First-principles data

* tetragonal BaCa4Mg (P4/mmm): WC average DOS within approximately ±0.2 eV of the Fermi level 1.321 states/eV per atom
* YCuTe2 (P-3m1): r²SCAN (remark: without LO-TO splitting) highest phonon wavenumber at q = 0 (without LO–TO splitting) 188 cm^-1
* monoclinic BiBr3 (C2/m): DFT-LDA atomic volume 31.1 Å3/atom [experiment: volume 36.37 Å³/atom (diffraction)]
* orthorhombic In4N2PAs (Pmm2): DFT-LDA formation energy per atom -0.02 eV/atom
* triclinic AlPS2Te2 (P1): GGA-PBEsol (remark: doubtful) directional harmonic mean hole mass ⟨1/mh*⟩⁻¹ 0.630 mₑ
* tetragonal BaZnGa2Al (I-4m2): HSE average DOS within approximately ±0.2 eV of the Fermi level 0.275 states/eV per atom, isotropic shear modulus μ (Hill approximation) 42.50 GPa, E_VRH 100.7 GPa, elastic stiffness constant C11 104.5 GPa, elastic stiffness constant C12 19.23 GPa, elastic stiffness constant C13 35.23 GPa
* monoclinic Hf2ZrTi3N6 (C2/m), +0.8% uniaxial strain along [100]: r²SCAN atomic volume 10.7 Å3/atom
* trigonal Zn2GaAl2 (P-3m1): r²SCAN atomic volume 17.4 Å3/atom
* monoclinic Zn2HfO4 (C2/m), +1% biaxial strain in the (010) plane, other dimensions held: r²SCAN computed Eg 3.26 eV
* tetragonal Sc4Mo4Sn3Ge (I4mm), on the lattice of Sc4Nb4Sn3Ge: PET-OMat-S (machine-learned potential) (remark: without LO-TO splitting) highest phonon wavenumber at q = 0 (without LO–TO splitting) 225 cm^-1
* tetragonal Y2Zr2Zn3Cd (I4mm): PET-MAD-S 1.6 (machine-learned potential) compression modulus 74 GPa
* trigonal Ti3Ta2NbC6 (P-3m1): r²SCAN formation energy per atom -0.94 eV/atom